Computed values

Compound	Symmetry	Case	Method	Remark	Top optical phonon [cm⁻¹]	experiment
GaAlSb2	#115	uniaxially strained by +3% along [110], zero transverse strain	DFT-PBE	without LO-TO splitting	304	-
w-BAs	-	-	PET-OMat-S (machine-learned potential)	without LO-TO splitting	691	BAs (zinc blende, F-43m): highest zone-centre phonon = 698 cm⁻¹ (single crystal, 294 K, Raman spectroscopy)
B2 PdAl	#221	pressure: 20 GPa	DFT-r2SCAN	without LO-TO splitting	298	-
GeC	#166	fixed SiC cell	DFT-PBE	without LO-TO splitting	1047	-
Ga5Al3P4As4	Cm	-	SevenNet-l3i5+D3(BJ) (machine-learned potential)	without LO-TO splitting	427	-
GaAlN2	P3m1	+2% biaxial strain in the (0001) plane, other dimensions held	DFT-PBEsol	without LO-TO splitting	673	-
MgSiO3	#12	-	rigid-ion Morse (force field)	without LO-TO splitting	924	MgSiO3 (R-3): highest zone-centre phonon = 802 cm⁻¹ (powder, 293 K, Raman spectroscopy)
anti-CdI2-type Ti2O	#164	-4.5% equibiaxial strain in (0001), other strain components zero	DFT-PBE	without LO-TO splitting	549	-
ZrGe2SiO8	#65	+1.6% equibiaxial strain in (001), other strain components zero	DFT-PBEsol	without LO-TO splitting	801	-
CsRbSnI6	#216	-	DFT-PBE	without LO-TO splitting	150	-
PbCuTe2	#123	-	DFT (LDA)	without LO-TO splitting	166	-
In4PAs3	#35	+2.4% (100) biaxial strain	GFN1-xTB (tight binding)	without LO-TO splitting	316	-
wurtzite CdTe	#186	-	DFT-PBE	without LO-TO splitting	135	CdTe (F-43m): highest zone-centre phonon = 141 cm⁻¹ (Raman scattering)
In3GaPSb3	#25	-	DFT-PBE	without LO-TO splitting	269	-
TiW	#221	uniaxially strained by +2.4% along [111], zero transverse strain	EAM (force field)	without LO-TO splitting	248	-
NaLi3H8N4	C2	-	DFT-r2SCAN	without LO-TO splitting	3492	-
Hg6S5Se	#156	-	SevenNet-0 (machine-learned potential)	without LO-TO splitting	258	-
W2Ru3	#139	-	PET-MAD-S 1.6 (machine-learned potential)	without LO-TO splitting	217	-
Rb2SnO2	#19	-1.5% equibiaxial strain in (001), other strain components zero	PET-OMat-S+D3(BJ) (machine-learned potential)	without LO-TO splitting	580	-
ZrSnSi2O8	#71	-	SevenNet-0 (machine-learned potential)	without LO-TO splitting	857	-
zinc-blende InAs	F-43m	-1.5% biaxial strain in the (001) plane	PBEsol+D3	without LO-TO splitting	224	unstrained InAs (zincblende, F-43m): highest zone-centre phonon = 217.4 cm⁻¹ (300 K, polarized micro-Raman)
CuAlTe2	#156	-	AM05	without LO-TO splitting	357	-
Pt4GeSi3	#160	-	MACE-MPA-0 (machine-learned potential)	without LO-TO splitting	303	-
Pb2SeTe	#166	+1% (0001) biaxial strain	GFN1-xTB (tight binding)	without LO-TO splitting	166	-